compound  symmetry  case  experiment  functional  remark  result
eldfellite (NaFeS₂O₈)  -  -  -  r²SCAN+rVV10  not the ground state  largest single-site spin moment (m_max) 4.085 Bohr magnetons
Mg5Pd2Cu  Pbam  Al substituting for Mg (13-fold site), 1 in 20  -  GGA-PBEsol  -  substitution energy E_sub -0.4 eV
bismuth selenide chloride (BiSeCl)  Pnma  -  -  MACE-MPA-0 (machine-learned potential)  -  heat of formation -0.7 eV per atom
RbFeO₆I  P312  -  -  vdW-DF-cx  -  largest single-site spin moment (m_max) 1.692 Bohr magnetons
MnBiVO5  P-1  Mo substituting for V, 1 in 4  -  r²SCAN+rVV10  -  total magnetization of the cell 1 Bohr magnetons; largest single-site spin moment (m_max) 4.270 Bohr magnetons
TiTaGe  I4/mmm  Nb substituting for Ta, 1 in 10  -  r²SCAN-L  doubtful: it includes the strain energy of another functional's geometry  substitution energy E_sub -0.2 eV
Hf₃Se₄Te₂  C2/m  sheet, 1-layer-thick film  -  rVV10  -  heat of formation -1.0 eV per atom
hafnium copper silicide (Hf₂CuSi₄)  Cmcm  (001) slab, thickness t = 5.5 Å  -  BEEF-vdW  doubtful: it includes the strain energy of another functional's geometry  E_surf 2.0 J/m^2
cobalt germanide (Co₂Ge₃)  C2/c  (010) slab, thickness t = 4.9 Å  -  r²SCAN+rVV10  -  work function φ 4.8 eV
GaAlNP (11-20) surface  P3m1  thickness t = 5.2 Å  -  WC  -  conduction band minimum below the vacuum level 4.3 eV
CoCuAl₃ intermetallic  R3m  (11-20) slab, thickness t = 4.1 Å  -  r²SCAN  -  net spin moment 0.4 Bohr magnetons per atom
caesium bromide (CsBr)  -  (10-10) film, thickness ≈ 13 Å, Rb substituted for the outermost Cs  -  LDA  -  VBM depth below vacuum 5.1 eV
scheelite-type europium(II) molybdate (001) surface  -  thickness t = 11.5 Å  -  HSE  -  largest single-site spin moment (m_max) 6.779 Bohr magnetons
BZO (BaZrO₃)  I4/mcm  -  BaZrO3 (Pm-3m): volume 14.73 Å³/atom (diffraction)  r²SCAN  -  cell volume per atom 15 Å3/atom
MnCo₃Al₂ intermetallic  P4/mmm  substitutional mercury impurity at the aluminum site (Hg_Al), on 1 of 8 sublattice sites  -  r²SCAN  doubtful  substitution energy E_sub 3.2 eV
AgTl2CrCl6  C2/m  -  -  r²SCAN  -  largest single-site spin moment (m_max) 2.840 Bohr magnetons
Y₂TeSe  P6₃/mmc  substitutional phosphorus impurity at the selenium site (P_Se), on 1 of 8 sublattice sites  -  HISS  -  electronic density of states near the Fermi level (within about 0.4 eV) 0.268 states/eV per atom
CsPbInBr₄Cl₂  C2  -  -  GGA-PBEsol  -  ρ_calc 3.986 g/cc; nearest-neighbor distance averaged over all atoms 2.735 Å; unit-cell edge length a 7.156 Å; unit-cell edge length b 12.95 Å; c-axis length 7.614 Å; conventional unit-cell parameter β 93.37 °
palladium telluride (Pd₂Te₃)  R-3c  -  -  MGGAC  -  calculated bandgap 0.0 eV
lead tin sulfide (Pb₃SnS₄)  P2₁/m  (010) slab, thickness t = 4.1 Å  -  LDA  doubtful: it includes the strain energy of another functional's geometry  E_surf 0.3 J/m^2
TiW2  I4/mmm  (100) surface, 11.0 Å film  -  LDA  -  electronic density of states near the Fermi level (within about 0.2 eV) 1.042 states/eV per atom
hR24-tungsten triboride  -  substitutional vanadium impurity at the tungsten site, dopant: V, 25%  -  GGA-PBEsol  -  electronic density of states near the Fermi level (within about 0.4 eV) 0.113 states/eV per atom
AuNiBi₂ intermetallic  P-3m1  (10-10) slab, thickness t = 7.5 Å  -  HSE  -  work function φ 4.4 eV
Hf₃Fe₈Ga intermetallic  Cm  -  -  MS1  -  electronic density of states near the Fermi level (within about 0.4 eV) 0.695 states/eV per atom; spin polarization ratio near the Fermi energy -10.47 %; largest single-site spin moment (m_max) 2.089 Bohr magnetons
SrCa2Zn2Ga2  R-3m  neutral Zn vacancy, 28-atom cell  -  vdW-DF3-opt2  -  electronic density of states near the Fermi level (within about 0.4 eV) 0.494 states/eV per atom
TiPd₆Ni intermetallic  P4/mmm  neutral vacant nickel site (Va_Ni), 32-atom host supercell  -  GGA-PBEsol  doubtful  average outward displacement of the defect's nearest neighbors 0.001 Å; largest host-atom relaxation distance 0.037 Å
vanadium tin platinum selenide (VSn₂PtSe₈)  P2/m  substitutional chlorine impurity at the selenium site (Cl_Se) (next to 1 Pt and 2 Sn), on 1 of 16 sublattice sites  -  PBEsol+DMFT  -  maximum PM-phase persistent d-shell moment 1.891 Bohr magnetons; largest instantaneous d-shell magnetic moment 2.345 Bohr magnetons
wurtzite-derived beryllium silicon nitride (010) surface  -  thickness t = 11.5 Å  -  HSE  -  VBM depth below vacuum 7.2 eV
zinc-blende CdS  F-43m  -  a = 5.835 Å (X-ray diffraction), density 4.82 g/cm³ (cubic)  GGA-PBEsol  -  unit-cell edge length a 5.834 Å; ρ_calc 4.832 g/cc; nearest-neighbor distance averaged over all atoms 2.526 Å; average nearest-neighbor distance around S (CN = 4) 2.526 Å
MgSc₂Sn intermetallic  P4/mmm  substitutional cadmium impurity at the tin site (Cd_Sn), on 1 of 8 sublattice sites  -  r²SCAN  -  electronic density of states near the Fermi level (within about 0.4 eV) 0.889 states/eV per atom
Ti₂Sn intermetallic  Cmcm  (001) slab, thickness t = 8.9 Å  -  r²SCAN  -  E_surf 1.7 J/m^2
Ru₂Rh₃Pt₄ intermetallic  C2/m  (100) slab, thickness t = 5.5 Å  -  GGA-PBEsol  -  electronic density of states near the Fermi level (within about 0.2 eV) 1.473 states/eV per atom